Simulation summary

- KRbAl2Se4 [Pm]: HISS+SOC theoretical E_g^dir 4.147 eV
- AlSiTe [R-3m]: rev-vdW-DF2 theoretical E_g^dir 1.179 eV
- alpha-AgAlO2, at 6 GPa: HSE06 theoretical E_g^dir 4.151 eV
- Al3NAs2 [I-4m2], +1.5% biaxial strain in the (001) plane: GW (G₀W₀@r2SCAN) theoretical E_g^dir 1.398 eV
- In4AsPSb2 [Cm], +2.4% shear strain between [010] and [100]: r2SCAN0 (remark: doubtful: the step to a band edge, which was taken from another method's bands, may not hold here) theoretical E_g^dir 1.211 eV
- tetradymite (Bi2Te2S) [R-3m]: DD-r2SCANH theoretical E_g^dir 0.762 eV; vs observed: band gap = 0.22 eV (polycrystal, from the Seebeck coefficient against temperature)
- SnSi7 [R3m]: HSE06 theoretical E_g^dir 0.993 eV
- AlIn3P4 [P-43m], -3% uniaxial strain along [111]: rev-vdW-DF2 theoretical E_g^dir 0.995 eV; vs observed: AlIn3P4 (alloy, P63mc): band gap = 2.05 eV (nanostructure, 300 K, cathodoluminescence)
- CaHOI [P63mc], at 1.5 GPa: PBEsol theoretical E_g^dir 3.394 eV
- B2PAs [P-4m2]: HSE06 theoretical E_g^dir 2.004 eV
- GaAl2P3 [P3m1], +1% uniaxial strain along [0001]: LDA theoretical E_g^dir 2.066 eV
- BaSiP2O8 [C2/m], at 3 GPa: HSE06 theoretical E_g^dir 7.657 eV
- Cd2PbS2Te [P3m1], on the lattice of Cd2HgS2Te: HSE06 theoretical E_g^dir 1.561 eV
- Zn3PCl3 [Pm]: RS-DDH theoretical E_g^dir 3.452 eV
- Na4SrAs2 [R-3m]: LDA theoretical E_g^dir 0.560 eV
- NaIn2ClBr2 [I4/mmm]: HSE06 theoretical E_g^dir 2.457 eV, harmonic mean of the directional hole effective masses 0.429 mₑ